PET-OMat-S (machine-learned potential) run on tetragonal bismuth (space group P4/nmm, tetragonal) finished: volume = 35.1 Å³/atom; vs experimental value: Bi (R-3m): volume = 35.07 Å³/atom (78 K, diffraction)
r²SCAN+D3(BJ) run on trigonal Hf2ZrS3Se3 (space group P3m1, trigonal), +1.5% biaxial strain parallel to (0001), zero out-of-plane strain finished: hole mass (harmonic mean over directions) = 0.294 m_e, energy relative to the unstrained cell = 5.294 meV/atom, mean in-plane stress, positive in tension = 2.369 GPa
LDA run on tetragonal PZT 50/50 (space group P4mm, tetragonal) (remark: doubtful: it includes the strain energy of another functional's geometry) finished: energy of formation = -2.71 eV/atom
GGA-PBE run on orthorhombic Ti2NbN3 (space group Immm, orthorhombic), +0.75% strain applied along the [100] axis finished: volume = 10.0 Å³/atom
optB88-vdW run on orthorhombic ZrTiSi2 (space group Pmmm, orthorhombic), 16 GPa finished: density of states within about 0.2 eV of the Fermi level = 0.465 states/eV per atom, mean Fermi velocity = 5.274 10⁵ m/s
LDA run on orthorhombic WHfV2O8 (space group Cmmm, orthorhombic), in the unit cell of WTiV2O8 finished: mean distance to the nearest neighbour = 1.902 Å, mean distance from the Hf site to its 6 nearest neighbours = 2.040 Å
PBEsol+D3(BJ) run on Zn2InAl3O8 (space group Cm), +2% uniaxial strain along [100], other dimensions held (remark: doubtful) finished: hole mass (harmonic mean over directions) = 2.142 m_e
GGA-PBEsol run on Ba2OsAlSe6 (space group Fm-3m) finished: energy of formation = -0.80 eV/atom
vdW-DF-C09 run on orthorhombic silver ferrite (space group Cmcm, orthorhombic), +1% strain applied along the [100] axis finished: largest spin moment on one atom = 3.740 μB
HSE06@PBE run on Sb2SeTe2, ultrathin sheet (remark: doubtful) finished: ionization energy = 5.57 eV
LDA run on cubic MnFe2Ge (space group Fm-3m, cubic) finished: density of states within about 0.2 eV of the Fermi level = 1.010 states/eV per atom, mean Fermi velocity = 1.366 10⁵ m/s, spin polarisation near the Fermi level = 94.53 %, largest spin moment on one atom = 2.376 μB
r²SCAN run on rhombohedral CaZr4O8 (space group R-3m, rhombohedral) (remark: doubtful: it includes the strain energy of another functional's geometry) finished: energy of formation = -3.32 eV/atom
LDA (VWN) run on hexagonal Rb4PCl (space group P-6m2, hexagonal), 2 GPa finished: calculated smallest direct gap = 0.413 eV
PET-OMat-S (machine-learned potential) run on KSnAsCl2 (space group P-6m2) finished: shear modulus (Hill average) = 5.98 GPa, Young's modulus (Hill average) = 16.10 GPa, elastic constant C11 = 23.72 GPa, elastic constant C12 = 16.99 GPa, elastic constant C13 = 8.47 GPa, elastic constant C33 = 42.87 GPa
HSE06@PBE run on trigonal MgZn3S4 (space group P3m1, trigonal) finished: calculated band gap = 3.56 eV; vs experimental value: Zn0.75Mg0.25S (alloy, P63mc): band gap = 3.95 eV (film, 300 K, optical transmission)
AM05 run on rhombohedral Cd3ZnSeTe3 (space group R3m, rhombohedral) finished: volume = 31.1 Å³/atom
GGA-PBEsol run on orthorhombic PbSiGe6 (space group Amm2, orthorhombic) (remark: doubtful: the k-mesh, or the interpolation on it, may be too coarse) finished: density of states within about 0.2 eV of the Fermi level = 0.070 states/eV per atom
GGA-PBE run on trigonal NbTa5C6 (space group P-3m1, trigonal) (remark: doubtful: it includes the strain energy of another functional's geometry) finished: energy of formation = -0.68 eV/atom
revPBE run on tetragonal Mn3Al (space group I4/mmm, tetragonal), in the unit cell of Mn3Ga finished: calculated band gap = 0.00 eV
rev-vdW-DF2 run on SnGeSeTe (space group Pm), at 1.5 GPa (remark: doubtful: the gap is so narrow that the bands may be crossed or inverted) finished: calculated band gap = 0.05 eV
r²SCAN run on orthorhombic Sc3AlGaN5 (space group Imm2, orthorhombic), +0.75% (010) biaxial strain (remark: without LO-TO splitting) finished: top optical phonon = 685 cm-1
GGA-PBE run on monoclinic Cd3HgZnSe5 (space group Cm, monoclinic) finished: mean electron mass = 0.04 m_e
GGA-PBE run on rhombohedral AuAgSn (space group R3m, rhombohedral) (remark: doubtful: it includes the strain energy of another functional's geometry) finished: energy of formation = 0.05 eV/atom
SevenNet-l3i5 (machine-learned potential) run on CuZnO2 (space group P3m1) finished: elastic constant C44 = 4.16 GPa, Poisson's ratio (Hill average) = 0.458
GGA-PBEsol run on tetragonal HgInO2 (space group P4mm, tetragonal) finished: density of states within about 0.2 eV of the Fermi level = 0.351 states/eV per atom
PET-OMat-S (machine-learned potential) run on trigonal ZnCdHg2S2Te2 (space group P3m1, trigonal), -2% (0001) biaxial strain finished: energy relative to the unstrained cell = 5.673 meV/atom, mean in-plane stress, positive in tension = -1.559 GPa
GGA-PBE run on trigonal Mg5ZnTe6 (space group P31m, trigonal), in the unit cell of ZnCd5Te6 finished: mean electron mass = 0.16 m_e
PET-OMat-S+D3(BJ) (machine-learned potential) run on Sb4STe5 (space group Pm) (remark: without LO-TO splitting) finished: top optical phonon = 218 cm-1
GGA-PBEsol run on LiBiCl4, ultrathin sheet finished: ionization energy = 7.54 eV
r²SCAN run on tetragonal NbTaC2 (space group P4/mmm, tetragonal), in the unit cell of HfTaC2 finished: lowest optical phonon at the zone centre (negative if imaginary) = 165.8 cm⁻¹
PBE+D3(BJ) run on WMo3S6Se2 (space group Pm) (remark: doubtful) finished: mean electron mass = 0.67 m_e
GGA-PBE run on orthorhombic Ba3B2As4 (space group P212121, orthorhombic) finished: mean electron mass = 0.65 m_e